{"formula": "Hf2Ti2MoIr3", "sg": "I-4m2", "xc": "r²SCAN", "remark": "doubtful: the average over energy may be far from the value at the Fermi level itself, and can even change the other way", "density of states N(E) averaged over approximately E_F ± 0.2 eV [states/eV per atom]": 0.443}
{"formula": "Sc9Al3N2", "sg": "P-3m1", "xc": "DFT-LDA", "remark": "doubtful: it includes the strain energy of another functional's geometry", "formation energy [eV per atom]": -0.96}
{"formula": "rhombohedral CdAs2S4", "sg": "R-3m", "xc": "HSE06+D3", "density [g/cm³]": 4.560, "mean distance to the closest neighbouring atom [Å]": 2.557, "lattice parameter a [Å]": 3.680, "unit-cell edge length c [Å]": 36.37, "As-site bond length averaged over the 6 nearest neighbours [Å]": 2.581}
{"formula": "monoclinic Ga3BN2Sb2", "sg": "Pm", "xc": "BEEF-vdW", "density of states N(E) averaged over approximately E_F ± 0.2 eV [states/eV per atom]": 0.243}
{"formula": "HfSiO4", "sg": "P-4m2", "xc": "r²SCAN", "average volume per atom [Å3/atom]": 10.1, "measured": "HfSiO4 (I41/amd): volume = 10.73 Å³/atom (diffraction)"}
{"formula": "rhombohedral HfSiC2", "sg": "R3m", "case": "+2.25% uniaxial strain parallel to [0001]", "xc": "HSE", "calculated band gap [eV]": 1.25}
{"formula": "Ru2PdNiSiGe3", "sg": "Cm", "xc": "PET-OMat-S (machine-learned potential)", "formation energy [eV per atom]": -0.34}
{"formula": "Au3Mg4", "sg": "I4/mmm", "xc": "GGA-PBEsol", "density of states N(E) averaged over approximately E_F ± 0.2 eV [states/eV per atom]": 0.312}
{"formula": "C30H18", "sg": "P21/c", "xc": "PBE0-1/3", "calculated smallest direct gap [eV]": 4.519}
{"formula": "rhombohedral BaLa2Ir", "sg": "R-3m", "case": "ε_biax = +0.5% in the (0001) plane", "xc": "HSE", "average volume per atom [Å3/atom]": 42.2}
{"formula": "orthorhombic ScAl4N5", "sg": "Immm", "case": "ε_biax = -3.6% in the (001) plane", "xc": "r²SCAN", "lattice parameter a [Å]": 2.807, "lattice parameter b [Å]": 4.049, "unit-cell edge length c [Å]": 14.81, "density [g/cm³]": 4.398, "mean distance to the closest neighbouring atom [Å]": 1.986, "shortest Al–X distance (X in the first shell) [Å]": 1.961}
{"formula": "tetragonal Y2FeO4", "sg": "I4/mmm", "case": "P = 2 GPa", "xc": "r²SCAN", "remark": "doubtful: the k-mesh, or the interpolation on it, may be too coarse", "density of states N(E) averaged over approximately E_F ± 0.2 eV [states/eV per atom]": 0.241, "degree of spin polarisation around E_F [%]": -51.41, "highest spin moment of any atom [Bohr magnetons]": 3.078}